Co1 P1 Ta4 (space group P4/mcc, No. 124) | SevenNet-l3i5 (machine-learned potential) | ΔH_f -0.49 eV atom⁻¹
RhPt2Al3 (space group P4/mmm), (110) surface, 6.2 Å film | HSE06 | workfunction 4.98 eV
Hf1 Ni8 (space group I4/mmm, No. 139) | PBEsol | lattice constant a 7.555 Å | lattice parameter c 3.565 Å | volumetric mass density 10.57 g/cm^3 | nearest-neighbor distance averaged over all atoms 2.435 Å | minimum nearest-neighbour distance 2.414 Å
Sc3 Zr1 (space group C2/m, No. 12), lutetium replacing scandium (Lu_Sc) (site 1 of 3), 1 in 24 | r2SCAN+SOC (remark: doubtful: it includes the strain energy of another functional's geometry) | energy of substitution 0.07 eV
V (space group Im-3m), (0001) surface, 10.6 Å film | HISS | workfunction 4.04 eV [experimental value: V (Im-3m): work function 4.3 eV]
CoTeBr (space group Cm), Cl substituting for Te, 1 in 12 | rVV10 | total magnetic moment per cell 1 Bohr magnetons | highest spin moment of any atom 0.600 Bohr magnetons
C2 Si1 Ti1 (space group P-4m2, No. 115) | AM05 | elastic tensor component C13 138.3 GPa | elastic tensor component C33 303.4 GPa | elastic tensor component C44 45.24 GPa | Hill-averaged Poisson ratio 0.365
Cu1 Pd1 Sn4 (space group Fmmm, No. 69), neutral tin antisite on the palladium site (Sn_Pd), 24-atom cell | r2SCAN | average outward displacement of the defect's nearest neighbors 0.152 Å | largest host-atom relaxation distance 0.222 Å
Al1 Mo2 N4 W1 (space group P3m1, No. 156), neutral nitrogen-site vacancy (V_N) (next to 1 Mo and 3 W), 32-atom cell, from the pure elements | PET-OMAD-S (machine-learned potential) | formation energy 1.41 eV
YCuBC (space group P4/nmm), (100) surface, 8.9 Å film | PBEsol | surface formation energy 2.15 J m-2
Al1 Bi1 Pt2 Zr2 (space group I-42d, No. 122) | optB88-vdW (remark: doubtful: it includes the strain energy of another functional's geometry) | ΔH_f -0.90 eV atom⁻¹
Sm1 Tl1(110) surface (space group Pm-3m, No. 221), 8.2 Å film | PBEsol | magnetic moment per atom 2.98 μB per atom
Ca3Mg2Ag (space group C2/m), neutral H interstitial, 36-atom cell, from the pure elements | PBEsol | formation energy -0.48 eV
Mo4 V1(100) surface (space group C2/m, No. 12), 6.3 Å film | r2SCAN | workfunction 4.06 eV
Mg3 S5 Se2 Zn4 (space group R3m, No. 160), neutral magnesium self-interstitial (Mg_i), 42-atom cell, from the pure elements | PBEsol | formation energy 1.55 eV
Ga2 S2 Te1 (space group I4_1md, No. 109) | SG4 | VRH shear modulus G 19.77 GPa | polycrystalline Young's modulus (Hill) 47.49 GPa | elastic tensor component C11 56.99 GPa | elastic tensor component C12 12.37 GPa | elastic tensor component C13 12.13 GPa | elastic tensor component C33 51.25 GPa
Ge3 Sc1 (space group Cmcm, No. 63), neutral boron interstitial (B_i), 32-atom cell, Sc-rich | PBEsol | formation energy 1.31 eV
Al6 Co1 Si2 (space group P31m, No. 157), nickel replacing silicon (Ni_Si), 1 in 12 | PET-OMat-S (machine-learned potential) | energy of substitution -1.27 eV
CaGaI3 (space group C2/m), (110) surface, 6.5 Å film | HSE06 | calculated electronic band gap 3.90 eV
F4 Na1 V1 (space group P2_1/c, No. 14) | r2SCAN | magnetic moment per atom 0.33 μB per atom
Mo3 Nb4 Ru2(0001) surface (space group P-3m1, No. 164), 8.2 Å film | MS-PBEl | workfunction 3.87 eV
Co6 Nb1 W1 (space group Pmm2, No. 25) | PBEsol+DMFT | largest paramagnetic-state d-shell local moment at long times 0.364 Bohr magnetons | largest instantaneous d-shell magnetic moment 1.733 Bohr magnetons | quasi-particle mass in units of the bare band mass 1.556
Se1 Te1 Zr1 (space group P6_3mc, No. 186), sheet, 2 layers | r2SCAN+D3(BJ) | valence band maximum below the vacuum level 5.01 eV
Ni1 O10 Se2 V2 (space group P-1, No. 2), neutral oxygen-site vacancy (v_O) (site 5 of 5), 30-atom cell | HSE06 | calculated energy gap between occupied and unoccupied states 2.476 eV | total magnetic moment per cell 6 Bohr magnetons | highest spin moment of any atom 1.747 Bohr magnetons